{"formula": "Ba2ZrTiO6", "sg": "P4/mmm", "case": "-2.4% biaxial strain parallel to (100), zero out-of-plane strain", "xc": "PET-OMat-S (machine-learned potential)", "strain-induced change in total energy [meV per atom]": 20.09, "direction-averaged in-plane stress σip (positive for tension) [GPa]": -10.05}
{"formula": "RuNiAl2", "sg": "P4/mmm", "case": "(110)-plane biaxial strain: +1%", "xc": "PET-MAD-S 1.6 (machine-learned potential)", "strain-induced change in total energy [meV per atom]": 2.985, "direction-averaged in-plane stress σip (positive for tension) [GPa]": 3.712}
{"formula": "cubic LaAlO3", "sg": "Pm-3m", "measured": "volume 11.11 Å³/atom (diffraction)", "xc": "PBEsol+D3(BJ)", "V/N [Å³ per atom]": 10.6}
{"formula": "MgTiO3", "sg": "C2/c", "measured": "MgTiO3 (R-3): band gap 3.7 eV (298 K)", "xc": "DFT-PBE", "computed band gap [eV]": 3.56}